Simulation summary

crystal & space group & system & theory & result & experimental value \\
\hline
triiron silicide & Fm$\bar{3}$m & - & DFT-PBE & density of states within about 0.2 eV of the Fermi level 0.750 states/eV per atom; mean Fermi velocity 2.633 10⁵ m/s; spin polarisation near the Fermi level -12.84 %; shear modulus (Hill average) 95.35 GPa; Young's modulus (Hill average) 249.2 GPa; elastic constant C11 284.0 GPa & shear modulus = 88 GPa (experimental value quoted from Rausch and Kayser), Young's modulus = 203.07 GPa, C11 = 232 GPa (single crystal, 293 K, ultrasonic) \\
PtPb$_{2}$ & I4/mmm & - & rSCAN & density of states within about 0.2 eV of the Fermi level 0.569 states/eV per atom; mean Fermi velocity 7.839 10⁵ m/s & - \\
TaVS$_{5}$ & I4mm & under an applied pressure of 3 GPa & DFT-PBE & density of states within about 0.2 eV of the Fermi level 0.537 states/eV per atom & - \\
Mg2Bi & P6/mmm & - & DFT-r2SCAN & density of states within about 0.2 eV of the Fermi level 0.468 states/eV per atom; mean Fermi velocity 9.857 10⁵ m/s & - \\